* trigonal ordered W0.25Mo0.75N (P-3m1), +2% uniaxial strain along [1-100], other dimensions held: LDA calculated VBM–CBM gap 0.00 eV
* NbAl2 (I4/mmm), at 9 GPa: PET-OMAD-S (machine-learned potential) lowest ω_opt(Γ) (< 0 if imaginary) 264.9 cm-1
* hexagonal boron arsenide (P63/mmc): PET-MAD-S 1.6 (machine-learned potential) volume 12.1 Å³ per atom; vs experiment: BAs (F-43m): volume 13.63 Å³/atom (diffraction)
* hexagonal Ag1 Co6 Ni1 (P-6m2): LDA calculated VBM–CBM gap 0.00 eV
* alpha-SnSe (Pnma): LDA formation energy from the elements -0.38 eV per atom; vs experiment: formation enthalpy -89.96 kJ/mol
* monoclinic Ge4 S2 Se1 Te1 (Pm): GLLB-SC direction-averaged hole mass mh (harmonic mean) 0.247 m₀
* Hf1 I2 Te2, atomically thin sheet: r2SCAN+SOC ionisation energy 5.34 eV
* Zn2PBr, sheet: PBE0@PBE (remark: doubtful) electron affinity χ 2.94 eV
* HfS2 (P42/nmc): PET-OMat-S (machine-learned potential) volume 20.6 Å³ per atom
* WC-type niobium nitride: AM05 formation energy from the elements -1.46 eV per atom; vs experiment: NbN (phase not stated): formation enthalpy -56.2 kcal/mol (298 K)
* Mn2 S2 Se1, atomically thin sheet, on the lattice of Ti2S2Se: PBEsol electron work function 5.51 eV
* hexagonal gallium phosphide, +1.5% biaxial strain in the (0001) plane: HSE06@PBE calculated lowest direct band-gap energy E_dir 1.856 eV; vs experiment: GaP (P63mc): band gap 2.19 eV (nanostructure, film, 10 K, photoluminescence excitation)
* CoNi4Pd5 (P-6m2): PBEsol (remark: doubtful) unit-cell parameter c 20.91 Å
* rhombohedral ordered AlP0.5As0.5 (R3m), -0.5% uniaxial strain along [0001]: PBE+D3 calculated VBM–CBM gap 1.41 eV
* monoclinic Li2 Nb1 O6 Ta1 (C2), -3% biaxial strain in the (001) plane: PBE calculated VBM–CBM gap 3.63 eV
* AgMnFeF6 (P321): r2SCAN magnetization M 0.00 μB/atom
* orthorhombic Ir1 Mo1 O5 (Amm2): PBE volume 13.2 Å³ per atom
* monoclinic Eu1 Ga1 O3 (C2/m): PBEsol volumetric mass density 6.521 g/cm^3, average nearest-neighbor distance 1.975 Å, length of lattice vector a 12.90 Å, length of lattice vector b 3.667 Å, unit-cell parameter c 5.814 Å, β (conventional cell) 93.07 °
* Ti2AlC MAX phase (P63/mmc): PBE volumetric mass density 4.003 g/cm^3, average nearest-neighbor distance 2.304 Å, length of lattice vector a 3.066 Å, unit-cell parameter c 13.73 Å, ⟨dNN⟩ (Ti site, 3-fold coordination) 2.108 Å; vs experiment: density 4.1 g/cm³ (211 MAX phase), a = 3.062, c = 13.668 Å (X-ray diffraction refinement)
* rhombohedral Ag1 Cu3 Pt1 (R3m): MACE-MPA-0 (machine-learned potential) K0 140 GPa
* rhombohedral Cu1 Ga1 O1 Se1 (R3m): WC lowest ω_opt(Γ) (< 0 if imaginary) -54.98 cm-1
* wurtzite cadmium selenide (P63mc), -1% uniaxial strain along [0001]: PBEsol length of lattice vector a 4.310 Å, unit-cell parameter c 6.942 Å, volumetric mass density 5.692 g/cm^3, average nearest-neighbor distance 2.627 Å, shortest Cd–neighbor distance in the first coordination shell 2.627 Å, maximum first-shell Cd–neighbour separation r_max 2.628 Å; vs experiment: unstrained CdSe (hexagonal, P63mc): a = 4.3, c = 7.011 Å (297 K); unstrained CdSe (wurtzite, P63mc): density 5.6738 g/cm³ (298 K, X-ray density)
* monoclinic C3 Ta2 Zr1 (C2/m): LDA (remark: doubtful: it includes the strain energy of another functional's geometry) ΔE vs. P21/m order 1.847 meV atom⁻¹
* rhombohedral La1 Sm1 (R-3m): MACE-MPA-0 (machine-learned potential) formation energy from the elements 0.00 eV per atom